compound & space group & system & expt. & method & remark & result \\
\hline
Sr$_{2}$YNbO$_{6}$ (strontium yttrium niobate) & P2$_{1}$/c & - & - & r²SCANh & - & electronic permittivity 4.03 \\
defect pyrochlore silver antimonate & - & - & optical gap 2.3 eV (at room temperature, by spectroscopic ellipsometry, on a polished pressed pellet) & r²SCAN0 & - & calculated least direct gap 3.46 eV \\
ZrSiS (zirconium silicon sulfide) & P4/nmm & - & - & revPBE+D3 & - & elastic constant C33 248 GPa; elastic constant C44 96.0 GPa; elastic constant C66 152 GPa \\
FeO (iron(II) oxide) & Fm$\bar{3}$m & - & volume 10.12 Å³/atom (298 K, diffraction) & rev-vdW-DF2 & - & volume 9.6 Å³/atom \\
Bi12SiO20 & I23 & on the r2SCAN structure & band gap 3.25 eV (300 K, photocurrent excitation) & r²SCAN with independent particles and HSE06's gap, where absorption reaches 1 per μm & by direct transitions alone, 0.33 eV above the indirect gap & calculated optical gap 3.94 eV \\
Y-123 (yttrium barium copper oxide) & - & - & volume 13.33 Å³/atom (diffraction) & rVV10 & - & volume 13.8 Å³/atom \\
α-CsCl & Pm-3m & - & zone-centre LO phonon 165 cm⁻¹ (CsCl type, infrared reflectivity oscillator fit) & PBEsol & - & highest phonon at Γ with LO-TO splitting 156 cm⁻¹; LO phonon at Γ 156 cm⁻¹ \\
ErPt$_{2}$ Laves phase & - & - & volume 18.11 Å³/atom (diffraction) & AM05 & - & volume 17.9 Å³/atom \\
Cs$_{2}$CuNbSe$_{4}$ & Fddd & after r2SCAN+rVV10 structural relaxation & - & G₀W₀@HSE06 & - & calculated band gap 3.04 eV \\
CsYHgSe$_{3}$ & Cmcm & - & - & r²SCAN, corrected for spin-orbit coupling & - & formation energy -1.47 eV/atom \\
LiF (lithium fluoride) & - & - & formation enthalpy -610 kJ/mol (298 K) & optB88-vdW & - & formation energy -3.17 eV/atom \\
CaZn2 & Imma & - & - & r²SCAN+D4 & - & bulk modulus 52 GPa \\